First-principles data

Calculations on nickeline (NiAs) (space group P63/mmc) with LDA yield a N(E) within ~0.4 eV of EF of 0.581 states/eV per atom.
With PBE, we obtain for the (10-11) face of rhombohedral Al4C3 (11.5-Å-thick slab) a CBM depth below vacuum of 2.78 eV.
Calculations on orthorhombic Hf3SiO8 (space group Cmmm) with MACE-MPA-0 (machine-learned potential) yield a mean atomic volume of 11.4 Å^3/atom.
Calculations on triclinic Al2PO5 (space group P-1) with SevenNet-l3i5+D3(BJ) (machine-learned potential) yield a modulus of rigidity (Hill average) of 60.55 GPa, a VRH Young's modulus of 153.6 GPa, a highest phonon frequency at q = 0 for the cell used in the calculation of 1099 cm^-1, a Poisson's ratio (Hill) of 0.268, a speed of sound (longitudinal, polycrystalline) of 7.431 km s⁻¹ and a vt (polycrystal) of 4.184 km s⁻¹.
Measurements on Ba (Im-3m) find a shear modulus of 4.84 GPa, a Young's modulus of 12.8 GPa (bcc, 300 K, annealed), a C11 of 12.6 GPa (single crystal), a C12 of 8 GPa (single crystal) and a C44 of 9.5 GPa (300 K, inelastic neutron scattering). With PBEsol, we obtain for cubic Ba (space group Im-3m) a N(E) within ~0.4 eV of EF of 1.402 states/eV per atom, a modulus of rigidity (Hill average) of 6.32 GPa, a VRH Young's modulus of 15.44 GPa, an elastic stiffness c11 of 12.73 GPa, an elastic stiffness c12 of 7.50 GPa and an elastic stiffness c44 of 11.23 GPa.
Calculations on CaLa5 (space group C2/m) with PBEsol yield a computed Eg of 0.00 eV.
With PBE0, we obtain for an isolated sheet of orthorhombic Cu2WP2Cl2 (space group Fmm2) (1 ML) (remark: doubtful) an E_vac − E_VBM of 5.35 eV.
With PBEsol, we obtain for MnFePtNi5 (space group P4/mmm) a N(E) within ~0.4 eV of EF of 0.932 states/eV per atom, a spin polarization near EF of -19.53 % and a maximum local spin moment of 3.270 μB.